Computed values

1. ordered Hg0.4Zn0.6S0.2Te0.8 (space group R3m): r2SCAN+rVV10+SOC volume 28.7 Å³/atom
2. BaCa2SeO6 (space group R-3), (0001) biaxial strain, ε = +2%: PBE0 volume 14.6 Å³/atom
3. SbTaO4 (space group I41/a): HISS volume 12.5 Å³/atom; vs observed: SbTaO4 (Pnna): volume = 13.37 Å³/atom (diffraction)
4. Mg2CdZn3S6 (space group P3m1): BLYP volume 23.5 Å³/atom
5. PtAuIn (space group Imma): r2SCAN volume 21.0 Å³/atom
6. Al4NAs2P (space group R3m): GFN1-xTB (tight binding) volume 19.2 Å³/atom
7. CsRbSrSe2O8 (space group R3m): HSE06 volume 17.6 Å³/atom
8. 3R-MoTe2 (space group R3m), at 1.5 GPa: LDA volume 23.4 Å³/atom; vs observed: MoTe2 (P63/mmc) at ambient pressure: volume = 24.96 Å³/atom (diffraction)
9. YZrIn2 (space group Fm-3m): PBEsol volume 23.4 Å³/atom
10. Ta2Si3C4Ge (space group R3m), at 6 GPa: r2SCAN volume 13.1 Å³/atom
11. Ti3Zn2Ga (space group P4/mmm), (001) biaxial strain, ε = +0.75%: HISS volume 15.4 Å³/atom
12. KTaO3 (space group Pm-3m), started as P4mm: TM volume 12.8 Å³/atom; vs observed: volume = 12.69 Å³/atom (298 K, diffraction)
13. Rb2ThPbS4 (space group P2/m): r2SCAN+SOC volume 30.3 Å³/atom
14. Ca2BiSb2 (space group Immm), -1.2% biaxial strain in the (100) plane: PBEsol+D3(BJ) volume 27.6 Å³/atom
15. ScAl2N3 (space group Immm): PET-OMat-S (machine-learned potential) volume 9.6 Å³/atom
16. ordered K0.5Rb0.5HF2 (space group I422), pressure: 8 GPa: PET-MAD-S 1.6 (machine-learned potential) volume 12.2 Å³/atom
17. CaMgS2 (space group P4/mmm): r2SCAN+D4 volume 20.4 Å³/atom
18. ordered Ga0.25Al0.75P0.75As0.25 (space group Pm): r2SCAN+D3(BJ) volume 20.8 Å³/atom
19. LaHfGe (space group Fmmm): MACE-MPA-0 (machine-learned potential) volume 25.3 Å³/atom
20. SrPd2Ga3 (space group P6/mmm): PET-OMat-S (machine-learned potential) volume 19.3 Å³/atom
21. BaPtSn2 (space group R-3m): r2SCAN+SOC volume 28.4 Å³/atom
22. VIrGa (space group I4mm): HSE03 volume 13.7 Å³/atom
23. ordered Cd0.25Hg0.25Zn0.5Te (space group Cm), ε_[100] = -1%, uniaxial: LDA volume 30.2 Å³/atom
24. MoCu (space group Pmma): PBEsol volume 13.4 Å³/atom
25. NbTiGe2 (space group P2/m): GAM volume 15.9 Å³/atom
26. Be2SbN3 (space group Cmc21): PET-OMAD-S (machine-learned potential) volume 9.7 Å³/atom
27. Li3PO4 (space group I-42m): SCAN+rVV10 volume 9.4 Å³/atom; vs observed: Li3PO4 (Pnma): volume = 9.89 Å³/atom (diffraction)
28. Ti3N4 (space group C2/m): r2SCAN volume 10.7 Å³/atom
29. ordered Al1.5Ga0.5O3 (space group Cm): PET-OMAD-S (machine-learned potential) volume 9.8 Å³/atom
30. LuTiAl6 (space group P-6m2): optB86b-vdW volume 17.0 Å³/atom
31. Sc2AuZnSi2 (space group P-6m2): PBEsol volume 16.8 Å³/atom
32. KScS2 (space group P-3m1): HSE06 volume 23.3 Å³/atom; vs observed: KScS2 (R-3m): volume = 22.76 Å³/atom (292 K, diffraction)